CuMgWMoO8 (space group P-1) by r2SCAN meta-GGA → average volume per atom 10.9 Å³/atom
In4TeSe3 (space group #160) by an optimally tuned hybrid (PBE-based) → tuned short-range Fock exchange fraction α 27.9 %, position variance ⟨r²⟩ − ⟨r⟩² of the tuning Wannier function 2.91 Å²
FeNi7N(001) (space group #51) by r2SCAN meta-GGA → E_vac − E_F 4.96 eV
V3WO10 (space group #6) by r2SCAN meta-GGA → formation energy per atom -2.43 eV per atom
Y5Rh2Pt2 (space group #62) by r2SCAN+rVV10 → total magnetic moment per atom 0.00 μB per atom
Li2Ti6O13 (space group #12) by r2SCAN meta-GGA → calculated energy band gap 3.43 eV; vs measured: band gap = 3.52 eV (powder)
Tl11CuPa4F32 (space group Cm) by PBE0 → average volume per atom 19.9 Å³/atom
NbGaGe (space group #63) by r2SCAN meta-GGA → energy above the convex hull of competing phases 16 meV per atom
Fe8Ga(01-12) (space group #148) by r2SCAN meta-GGA → E_vac − E_F 4.14 eV
Pt2HfIn(110) (space group #225) by DFT (PBEsol) → specific surface energy 1.38 J/m^2
Ti3W (space group #225), face: (1 0 0) by a learned potential, on slabs that it relaxed and DFT didn't → ⟨γ⟩_Wulff (MLIP-relaxed slabs, not DFT-relaxed) 2.40 J/m^2, relative area of the predominant {hkl} family on the equilibrium crystal shape (ECS), from MLIP-optimized slabs without DFT reoptimization 23 %, Wulff shape flatness (MLIP-relaxed slabs, no DFT relaxation) 1, Wulff shape elongation (MLIP-relaxed slabs, no DFT relaxation) 1, Wulff shape sphericity (MLIP-relaxed slabs, no DFT relaxation) 0.99, relative area of the {100} form in the equilibrium morphology (slabs optimised with a machine-learning force field, not by DFT) 13 %
HfS2 (space group #164) by r2SCAN meta-GGA → density ρ 5.70 g/cm3, energy above the convex hull of competing phases -96 meV per atom, atomisation energy per atom 5.89 eV per atom; vs measured: density = 6.03 g/cm³
RuAsP (space group #31) by HSE06 hybrid DFT → calculated energy band gap 1.01 eV; vs measured: RuAsP (phase not stated): optical gap = 0.8 eV (298 K, approximate, sintered powder, diffuse reflectance)
Tl3Ga9O2S13 (space group #174) by r2SCAN meta-GGA → ε_∞ (r2SCAN) 5.50
Ba3Ir2O9 (space group #166) by r2SCAN meta-GGA → elastic shear modulus 55 GPa, Young's modulus (Y) 140 GPa
Ba4Ni3V(P2O7)4 (space group #1) by r2SCANh → r2SCANh band gap 1.63 eV